Computed values

Calculations on RuCoNi$_{2}$ (Cc) with SevenNet-l3i5 (machine-learned potential) yield a volume of 11.5 Å³/atom.
With SevenNet-l3i5 (machine-learned potential), we obtain for AlPb$_{2}$TaO$_{6}$ (Amm2) a volume of 12.6 Å³/atom.
With DFT (PBEsol), we obtain for Pd$_{2}$RuNiGe$_{2}$ (P$\bar{6}$m2) (at a pressure of 7.5 GPa) a density of states within about 0.2 eV of the Fermi level of 0.527 states/eV per atom.
With DFT (PBEsol), we obtain for B2 RuAl (Pm-3m) a density of states within about 0.2 eV of the Fermi level of 0.778 states/eV per atom, a mean Fermi velocity of 5.671 10⁵ m/s and a melting point of 2541 K. Experiment gives it a melting point of 2333 K.
Calculations on MnFe$_{2}$Co$_{4}$Ni$_{5}$ (Pmmm) (at a pressure of 4 GPa) with r²SCAN+rVV10 yield a volume of 10.7 Å³/atom.
With PET-OMat-S (machine-learned potential), we obtain for Co$_{2}$HfWO$_{8}$ (Amm2) (remark: not the ground state; without LO-TO splitting) a top optical phonon of 892 cm-1.
With DFT (PBE), we obtain for CrFeNi$_{2}$ (Pmmm) ((001)-plane biaxial strain: -1.6%) a volume of 11.1 Å³/atom.
Calculations on Pd$_{3}$Fe (C2/m) with DFT (PBE) yield a density of states within about 0.2 eV of the Fermi level of 0.952 states/eV per atom, a mean Fermi velocity of 3.243 10⁵ m/s, a spin polarisation near the Fermi level of -63.96 % and a largest spin moment on one atom of 3.198 μB. In the lab, Pd3Fe (Pm-3m) shows an ordered moment of 3 μB (for Fe, neutron diffraction).
With DFT (PBEsol), we obtain for HfSn$_{3}$O$_{8}$ (P$\bar{4}$2m) (at a pressure of 6 GPa) a mean electron mass of 0.24 m_e.
Calculations on 2H-germanium with DFT (PBE) yield a lowest optical phonon at the zone centre (negative if imaginary) of 52.21 cm⁻¹.
With optB88-vdW, we obtain for TiNbO$_{4}$ (Cmmm) a density of states within about 0.2 eV of the Fermi level of 0.565 states/eV per atom.
With DFT (PBE), we obtain for Na3Hg2 (P4/mbm) a density of 5.305 g/cm³, a mean distance to the nearest neighbour of 3.155 Å, a lattice constant a of 8.443 Å, a lattice constant c of 4.129 Å and a mean distance from the Na site to its first shell of neighbours of 3.260 Å. In experiments on Na3Hg2 (Na3Hg2 type, P42/mnm), the density is 5.66 g/cm³ (X-ray density from lattice parameters).
With DFT (PBE), we obtain for AgInCuSn (Pm) (at a pressure of 0.5 GPa) a volume of 20.9 Å³/atom.
With DFT (r2SCAN), we obtain for tetragonal Sr2RuSnO6 (I4/m, #87) a largest spin moment on one atom of 1.517 μB.
Calculations on Cd3Ga2SiO8 (Cm) with SevenNet-0 (machine-learned potential) (remark: without LO-TO splitting) yield a top optical phonon of 738 cm-1.
With DFT (PBE), we obtain for SnSi2C3 (Cm) a bulk modulus of 175 GPa.
Calculations on InGaPSb (P3m1) ((0001)-plane biaxial strain: +1%) with DFT (PBE) yield a density of states within about 0.2 eV of the Fermi level of 0.147 states/eV per atom, an energy relative to the unstrained cell of 1.707 meV/atom, a mean in-plane stress, positive in tension of 0.929 GPa and a mean Fermi velocity of 3.109 10⁵ m/s.
With DFT (PBE), we obtain for a 2D sheet of ordered Mg0.5Cd0.5Cl2 a mean distance to the nearest neighbour of 2.561 Å, a height between the outermost atoms of 2.855 Å, a lattice constant a of 3.777 Å, a lattice constant b of 6.589 Å and a mean distance from the Cd site to its 6 nearest neighbours of 2.661 Å.
Calculations on CuBiTe2 (R3m) with DFT (PBE) yield a density of states within about 0.2 eV of the Fermi level of 0.300 states/eV per atom.
Calculations on TiPt$_{3}$Al$_{8}$ (C222) (lattice fixed to that of TiCu$_{3}$Al$_{8}$) with DFT (PBEsol) yield a density of states within about 0.4 eV of the Fermi level of 0.477 states/eV per atom.
Calculations on LiNbO3 (R-3c) with DFT-LDA yield a calculated band gap of 1.70 eV. In the lab, LiNbO3 (trigonal, R3c) shows a band gap of 4.0 eV.
With hybrid DFT (HSE06), we obtain for lead hafnate (Amm2) a calculated smallest direct gap of 3.946 eV. Measurements on PbHfO3 (perovskite, Pbam) find a band gap of 3.4 eV (optical measurement).
Calculations on Sr$_{2}$TiNbO$_{6}$ (P4/mmm) with DFT (PBE) yield a volume of 12.8 Å³/atom.
Calculations on Sc$_{3}$AlN$_{4}$ (C2/m) with GLLB-SC yield a mean electron mass of 0.38 m_e.